First-principles data

* hcp Y: revPBE lattice constant a 3.689 Å, lattice constant c 5.730 Å [measured: a = 3.64, c = 5.76 Å (A3)]
* α-PtTi: optB88-vdW lattice constant a 4.636 Å, lattice constant b 2.769 Å, lattice constant c 4.871 Å [measured: a = 4.59 Å (powder, X-ray diffraction, on the paper's own axes)]
* FeB-type HfSi: DFT-LDA lattice constant a 6.777 Å, lattice constant b 3.722 Å, lattice constant c 5.165 Å [measured: a = 6.889, b = 3.772, c = 5.223 Å (diffraction, on the paper's own axes)]
* graphite (C) (P63/mmc): DFT (PBEsol) lattice constant a 2.459 Å, lattice constant c 7.283 Å [measured: a = 2.461, c = 6.701 Å (hexagonal, 293 K)]
* Hg3AsS4Cl (P63mc): r2SCAN0 lattice constant a 7.468 Å, lattice constant c 9.304 Å [measured: a = 7.451, c = 9.003 Å (hexagonal)]
* ZnWO4 (P2/c): DFT (PBEsol) lattice constant a 4.667 Å, lattice constant b 5.716 Å, lattice constant c 4.911 Å, cell angle β 90.60 degrees [measured: a = 4.68, b = 5.712, c = 4.933 Å (wolframite, powder x-ray diffraction, on the paper's own axes)]
* gamma′-Ni3Al (Pm-3m): revTPSS lattice constant a 3.514 Å [measured: a = 3.57 Å (γ')]
* L12 PdCu3 (Pm-3m): OFR2 lattice constant a 3.653 Å [measured: a = 3.7 Å (L1_2 (AuCu3 type), composition approximate)]
* half-Heusler SnPtMn (F-43m): PBE0 lattice constant a 6.255 Å [measured: a = 6.25 Å (cubic half-Heusler, 300 K, powder XRD)]
* C40 TaSi2: BEEF-vdW lattice constant a 4.795 Å, lattice constant c 6.591 Å [measured: a = 4.773, c = 6.552 Å (CrSi2 type)]
* Sr2Si5N8 (Pmn21): DFT (PBE) lattice constant a 5.750 Å, lattice constant b 6.878 Å, lattice constant c 9.407 Å
* La3CuGeSe7 (P63): LAK lattice constant a 10.911 Å, lattice constant c 6.330 Å [measured: a = 10.725 Å (hexagonal)]
* AsI3 (R-3): r2SCANh lattice constant a 7.393 Å, lattice constant c 22.077 Å [measured: a = 7.193, c = 21.372 Å]
* Cr2S3O12 (R-3): DFT (PBE) lattice constant a 8.241 Å, lattice constant c 22.280 Å [measured: a = 8.132, c = 21.943 Å (hexagonal)]
* RbSc(SeO3)2 (P63mc): HSEsol lattice constant a 5.571 Å, lattice constant c 12.189 Å [measured: a = 5.593, c = 12.233 Å (298 K, diffraction)]
* LaFe4Sb12 (Im-3): revPBE lattice constant a 9.241 Å [measured: a = 9.139 Å]